Computed values

We ran HSE06 on farringtonite (Mg3(PO4)2) and found that its calculated band gap E_g is 7.09 eV.
When Cs2CuNbSe4 in Fddd is calculated with r²SCAN+D3, the calculated band gap E_g is 1.89 eV.
Experimentally, Hf3N4 (I-43d) has a = 6.702 Å (powder). When cubic Hf3N4 in I-43d is calculated with revPBE+D3, the lattice parameter a is 6.667 Å.
Experiment gives Co2TiSn (Fm-3m) a volume of 14.02 Å³/atom (diffraction). We ran BEEF-vdW on Heusler Co2TiSn and found that its mean atomic volume is 14.3 Å³/atom.
When CuN3 in I4_1/a is calculated with HSE06, the high-frequency dielectric constant is 3.03.
Experiment gives CaMoO4 (I41/a) a C33 of 126 GPa (single crystal, 293 K), a C44 of 36.9 GPa (single crystal, 293 K) and a C66 of 45.58 GPa (tetragonal, single crystal, 298 K). We ran HSEsol on scheelite-type CaMoO4 in I41/a and found that its single-crystal elastic constant C33 is 134 GPa, its single-crystal elastic constant C44 is 36.4 GPa and its single-crystal elastic constant C66 is 45.4 GPa.
We ran optB88-vdW on Cs2HgCl4 in Pnma and found that its heat of formation is -1.65 eV atom⁻¹.
Measurements on KClO3 (P21/m) find a volume of 17.05 Å³/atom (diffraction). When monoclinic KClO3 is calculated with vdW-DF3-opt2, the mean atomic volume is 16.7 Å³/atom.
We ran r²SCAN+rVV10 on ICl in P2_1/c and found that its lattice parameter a is 11.873 Å, its b is 4.282 Å, its cell parameter along the c axis is 11.720 Å and its beta is 116.43 °.
Measurements on PbCO3 (Pnma) find a = 6.147, b = 5.183, c = 8.499 Å (diffraction, on the paper's own axes). We ran revPBE+D3 on cerussite (PbCO3) in Pnma (remark: D3 may have made this false) and found that its lattice parameter a is 6.244 Å, its b is 5.293 Å and its cell parameter along the c axis is 8.684 Å.
In experiments on BaGa4Se7 (Pc), the volume is 26.01 Å³/atom (93 K, diffraction). When BaGa4Se7 in Pc is calculated with LAK, the mean atomic volume is 28.2 Å³/atom.
Experiment gives CuCl (F-43m) a zone-centre LO phonon of 210 cm⁻¹ (zincblende). When nantokite (CuCl) is calculated with r²SCAN+rVV10, the top Γ-point phonon frequency ν_max with the long-range dipole-dipole (LO-TO) correction is 202 1/cm and the ω_LO(q → 0) is 202 1/cm.
When NaOsO3 in Pnma is calculated with LAK, the shear modulus (isotropic average) is 99.4 GPa, the aggregate Young's modulus is 250 GPa, the effective isotropic Poisson ratio is 0.258, the single-crystal elastic constant C11 is 310 GPa, the single-crystal elastic constant C12 is 79.1 GPa and the single-crystal elastic constant C13 is 154 GPa.
Experimentally, YNiSi3 (Cmmm) has a Debye temperature of 466 K (orthorhombic Cmmm, single crystal, calorimetric, thermal relaxation calorimetry). When YNiSi3 in Cmmm is calculated with PBE+D3, the longitudinal sound speed is 7.24 km s⁻¹, the speed of sound (shear) is 4.37 km s⁻¹ and the Debye temperature T_D is 571 K.
As measured, CaSe (Fm-3m) has a refractive index of 2.274 (B1, at 589 nm). When NaCl-type CaSe (geometry: r2SCAN-rVV10) is calculated with r²SCAN+rVV10 with independent particles and HSE06's gap, at long wavelengths, the index of refraction is 2.24 and the birefringence Δn is 0.000.
As measured, VSe2 (P-3m1) has a = 3.356, c = 6.104 Å (1T trigonal, powder X-ray diffraction). When 1T-VSe2 in P-3m1 is calculated with optB88-vdW, the lattice parameter a is 3.374 Å and the cell parameter along the c axis is 6.213 Å.